Task: estimate the DFT-PBE result for fluorite-type strontium chloride [Fm-3m] (-4.5% [111] uniaxial strain).
Answer: theoretical smallest direct gap 5.473 eV
In the lab, unstrained SrCl2 (Fm-3m) shows a band gap of 7.5 eV.

Q: What does DFT-r2SCAN give for RuRh [P4/mmm] (remark: doubtful)?
A: The ΔH_mix from the Fm-3m end members Rh and Ru is -2.309 meV per atom.

Q: What does PET-OMAD-S (machine-learned potential) give for WVN [P4/nmm]?
A: The atomic volume is 10.9 Å³ per atom.

Task: estimate the HSE06@PBE result for OsAl2 [I4/mmm] (+0.5% biaxial strain in the (110) plane).
Answer: theoretical band gap Eg 0.94 eV

Q: What does DFT (LDA) give for CdSnSSe [R3m]?
A: The E_form is -0.46 eV per atom.

Q: What does LDA+SOC give for 2H-SnS2 [P-3m1] (-0.75% uniaxial strain along [1-100])?
A: The theoretical band gap Eg is 1.02 eV.
In experiments on unstrained SnS2 (2H, P-3m1), the band gap is 2.2 eV (indirect).

Q: What does HSE06@PBE give for MgCN2 (magnesium cyanamide) [R-3m] (under biaxial strain of +2.4% in the (0001) plane)?
A: The theoretical smallest direct gap is 5.652 eV.

Q: What does DFT-r2SCAN give for NbTa2CN2 [P-6m2] (remark: without LO-TO splitting)?
A: The maximum zone-center phonon frequency (no LO-TO splitting) is 674 1/cm.

Q: What does DFT-PBE give for rock-salt PbSe [Fm-3m] (+0.75% biaxial strain in the (001) plane)?
A: The atomic volume is 30.7 Å³ per atom.
When unstrained PbSe (Fm-3m) is measured, the volume is 28.71 Å³/atom (diffraction).

Q: What does HSE06@PBE give for BaMg2Bi2 [P-3m1]?
A: The theoretical smallest direct gap is 1.206 eV.

Task: estimate the DFT-PBEsol result for HfMoCN [P3m1].
Answer: E_form -0.70 eV per atom

Task: estimate the Vashishta (force field) result for InP (indium phosphide) (-1.5% [001] uniaxial strain).
Answer: atomic volume 25.2 Å³ per atom
As measured, unstrained InP (F-43m) has a volume of 25.03 Å³/atom (diffraction).